At the PBE level, CsRaI3 (Pnma) shows a magnetic moment of 0.00 μB/atom. At the r2SCAN level, cotunnite HfO2 (Pnma) shows a volume of 9.9 Å³/atom. Experiment gives HfO2 (P21/c) a volume of 11.53 Å³/atom (diffraction). According to r2SCAN, K₂Ti₂Bi₂O (I4/mmm, no. 139) has a volume of 25.1 Å³/atom. According to r2SCAN, VFe5Si2 (P4/mmm) has a volume of 11.1 Å³/atom. At the r²SCAN+U level, ZnCoO2 (Pna21) shows a largest altermagnetic splitting of 0.03 eV, a mean altermagnetic splitting of 0.007 eV and a lead of the best altermagnetic order over the best other of 2.4 meV per magnetic atom. According to r²SCAN+rVV10, K₃As₁₁ (R3, no. 146) has a magnetic moment of 0.00 μB/atom. According to r²SCAN+U, Ba₂Fe₂O₅ (dibarium ferrite) (I4/mmm, no. 139) has a density of 5.89 g/cm³. According to r²SCAN+U, LiV₂F₆ (P4₂/mnm, no. 136) has a density of 3.66 g/cm³, an energy above competing phases of -25 meV/atom and a states at Fermi level of 0.25 per eV per atom. At the r²SCAN+rVV10 level, Ag₃Au₅S₄ (P1̄, no. 2) shows a magnetic moment of 0.00 μB/atom. According to r²SCAN+rVV10, Rb₅I₃BrCl (R3m, no. 160) has a volume of 43.9 Å³/atom. According to r²SCANh, BiTaO₄ (bismuth tantalate) (Pnc2, no. 30) has a magnetic moment of 0.00 μB/atom. At the r²SCAN+U level, RbFeSiO4 (Pna21) shows a volume of 16.1 Å³/atom. At the PBE level, LaSc₃ (P6₃/mmc, no. 194) shows a magnetic moment of 0.00 μB/atom. At the r2SCAN level, BaCO2F2 (C2/m) shows a volume of 18.6 Å³/atom. At the PET-MAD, quasi-harmonic to first order (on a structure that the potential relaxed and DFT didn't) level, NbBO₄ (I4₁/amd, no. 141) shows a mean linear thermal expansion at 300 K by a learned potential of 4.1 10⁻⁶/K, a mean linear thermal expansion from 300 to 1000 K by a learned potential of 5.9 10⁻⁶/K, a mean Grüneisen parameter at 300 K by a learned potential of 1.07, a thermal expansion along a at 300 K by a learned potential of 5.0 10⁻⁶/K, a thermal expansion along b at 300 K by a learned potential of 5.0 10⁻⁶/K and a thermal expansion along c at 300 K by a learned potential of 2.5 10⁻⁶/K. At the DD-r²SCANH with spin-orbit coupling level, La2PtO2 (P-3m1) shows a theoretical band gap of 2.08 eV.